crystal; space group; theory; remark; theoretical band-gap energy [eV]; expt.
Sb2SeBr; R-3m, No. 166; HSE06 hybrid DFT; without spin-orbit coupling; 0.2; -
AgHg2BS4; I-4, No. 82; HSE06 hybrid DFT; -; 1.3; -
Er3O4Cl; Cmcm, No. 63; HSE06 hybrid DFT; 4f levels left out; 5.7; -
Ga3AsTe2Se; Cm, No. 8; HSE06 hybrid DFT; -; 1.3; -
BiScTeO6; P-31c, No. 163; HSE06 hybrid DFT; -; 3.5; -
ordered CuGaSe0.5S1.5; C2, No. 5; DD-r2SCANH with spin-orbit coupling; -; 2.0; CuGaSe0.5S1.5 (alloy, I-42d): optical gap 2.14 eV (absorption)
RbBa2P5O15; Pc, No. 7; HSE06 hybrid DFT; -; 7.2; -
Cs2Zr(BO3)2; R-3m, No. 166; HSE06 hybrid DFT; -; 5.2; -
Mg2CdS3; Cc, No. 9; DD-RSH-CAM with spin-orbit coupling; -; 4.5; -
CaGe2O5; Pbam; r2SCANh; -; 4.8; -
Mn2VO5; Pnma, No. 62; HSE06 hybrid DFT; -; 1.6; -
Zr4CuAl; P-6m2, No. 187; r2SCAN meta-GGA; -; 0.0; -
Ag2In; P42/mnm, No. 136; r2SCAN meta-GGA; -; 0.0; -
Cd4TeS3; I-42m; HSE06 hybrid DFT; -; 1.8; -
BiSb2Te3; P-3m1, No. 164; HSE06+D3; -; 0.0; -
Sc3PtCu2; P-3m1, No. 164; r2SCAN meta-GGA; -; 0.0; -
CaY2O4; Fd-3m; r2SCAN meta-GGA; -; 4.8; -
lanthanum yttrium oxide (LaYO3); P3m1, No. 156; HSE06 hybrid DFT; -; 5.5; -
BaZnB2O5; C2, No. 5; HSE06 hybrid DFT; -; 5.5; -
Tl2Cu2SnS4; Ibam, No. 72; HSE06 hybrid DFT; -; 1.0; band gap 1.4 eV (powder)
GaAl2P3; Cc; HSE06+D3; -; 2.2; -
Na3GeTe3; P21/c, No. 14; HSE06 hybrid DFT; -; 2.1; -
NaGd4S5; I4/m, No. 87; HSE06 hybrid DFT; -; 0.0; -
Sr3GaN3; P63/m, No. 176; HSE06 hybrid DFT; -; 1.4; -
Pb3(BO3)2; C2/m, No. 12; HSE06 hybrid DFT; -; 3.9; -
brownmillerite-type dicalcium aluminate; -; HSE06 hybrid DFT; -; 5.3; -
TlZn3GaO6; R3m, No. 160; HSE06 hybrid DFT; -; 2.0; -
MgSc2S3; C2/m, No. 12; r2SCAN meta-GGA; -; 0.0; -
Th3N4; R-3m; DD-r2SCANH with spin-orbit coupling; -; 2.5; band gap 1.7 eV
lithium dichromate (Li2Cr2O7); C2/c, No. 15; GW (G0W0@r2SCAN); -; 4.8; -
K4IrO4; C2/m, No. 12; r2SCAN meta-GGA; -; 1.1; -
silver(I) sulfide (Ag2S); Cmcm, No. 63; HSE06 hybrid DFT; -; 1.9; Ag2S (α, acanthite, P21/c): band gap 0.9 eV (300 K, direct)